1. S2SeSn2Te (space group P3m1), neutral Sn-site vacancy (VSn) (site 4 of 4), 36-atom cell: PBE+D3(BJ) electronic density of states near the Fermi level (within about 0.4 eV) 0.200 states/eV per atom
2. InGaSc2N4 (space group P3m1), neutral Ga-on-In antisite, 32-atom cell: DFT (r2SCAN) mean outward NN displacement Δr around the defect -0.157 angstrom, largest displacement of a host atom 0.161 angstrom
3. O3ScY (space group C2/m), (1 0 0) facet, 17.5 Å film: DFT (LDA) (remark: doubtful: it includes the strain energy of another functional's geometry) surface energy σ 1.08 J m-2
4. 1T-S2Ta, 2D sheet, 2 layers: optB88-vdW E_vac − E_F 5.35 eV [lab value: S2Ta (P-3m1): work function 5.2 eV]
5. TaNbO5 (space group Pmn21), (100) surface, 3.8 Å film: DFT (PBEsol) electron affinity (EA) 3.84 eV
6. half-Heusler NiSbZn, Au dopant on a Ni site (AuNi), 1 in 8: revPBE electronic density of states near the Fermi level (within about 0.4 eV) 0.338 states/eV per atom
7. AlBNP (space group R3m), neutral P interstitial (P_i), 28-atom cell: PBE+D3(BJ) (remark: doubtful: the moment doesn't fit the electron count, so bands are partly filled on this k-mesh) M_tot per cell 0.759 μB, largest on-site spin moment 0.141 μB
8. antifluorite Mg2Si, (1 1 0) facet, 9.0 Å film: DFT (r2SCAN) IP 3.98 eV
9. HgO8SSeZn (space group Pm): DFT (PBEsol) average nearest-neighbor distance around Se (CN = 4) 1.667 angstrom, average nearest-neighbor distance around S (CN = 4) 1.492 angstrom
10. CdPbTe2 (space group R-3m), neutral Pb-site vacancy (VPb), 28-atom cell: DFT (r2SCAN) (remark: doubtful) electronic density of states near the Fermi level (within about 0.4 eV) 0.293 states/eV per atom
11. cubic PdSe2, I dopant on a Se site (ISe), 1 in 16: DFT (PBEsol) substitution energy E_sub 0.49 eV
12. NbO4Ti (space group Cmmm), (1 0 0) facet, 9.9 Å film: DFT (PBE) E_vac − E_F 4.70 eV
13. Cd3Mg3S3SeTe2 (space group P31m): HSE06@PBE calculated widest DOS gap near the Fermi level E_F 1.847 eV, calculated HOMO-LUMO gap 1.847 eV
14. NbS8VW2 (space group Pmm2), neutral S-site vacancy (v_S) (site 3 of 4), 24-atom cell, from the pure elements: DFT (PBE) (remark: doubtful: it includes the strain energy of another functional's geometry) formation energy 3.21 eV
15. AlAs2In2P (space group Cm), (0 1 0) facet, 8.4 Å film: DFT (PBE) average nearest-neighbor distance 2.471 angstrom, slab thickness d between the centres of the outermost atoms 6.969 angstrom, smallest interatomic separation 2.336 angstrom
16. Al2CuS4, 2D sheet: DFT (PBEsol) lattice parameter a 3.543 angstrom, out-of-plane distance between the outermost atoms 9.108 angstrom
17. AlBAs2 (space group R3m), Ge substituting for B, 1 in 7: PET-OMAD-S (machine-learned potential) substitution energy E_sub -0.61 eV
18. Al12Mo (space group Im-3), (0 0 1) facet, 3.8 Å film: DFT (PBE) E_vac − E_F 4.19 eV
19. Ag3O4 (space group P21/c), (010) surface, 9.2 Å film: PBE+D3(BJ) (remark: doubtful: it includes the strain energy of another functional's geometry) surface energy σ 1.24 J m-2
20. ordered Zn0.25Cd0.75S (space group Cm), neutral S antisite on the Cd site (SCd) (site 2 of 3), 32-atom cell: DFT (r2SCAN) calculated widest DOS gap near the Fermi level E_F 1.406 eV, calculated HOMO-LUMO gap 1.406 eV
21. hexagonal GaTe, 2D sheet, 1 layer: r²SCAN+D3(BJ) calculated direct gap E_g,dir 2.381 eV [lab value: GaTe (P63/mmc): smallest direct gap 1.45 eV (film, optical transmission)]
22. BiGaInSb (space group R3m), (11-20) facet, 9.1 Å film: DFT (PBEsol) surface energy σ 0.36 J m-2
23. alpha-Al: DFT (r2SCAN) lattice parameter a 3.995 angstrom, ρ 2.811 g/cm³, average nearest-neighbor distance 2.825 angstrom, smallest interatomic separation 2.825 angstrom [lab value: a = 4.04 Å (fcc, 298 K), density 2.7 g/cm³ (cast)]
24. Hf2O6PbSr (space group I-42m), (1 0 0) facet, 5.7 Å film: WC IP 4.87 eV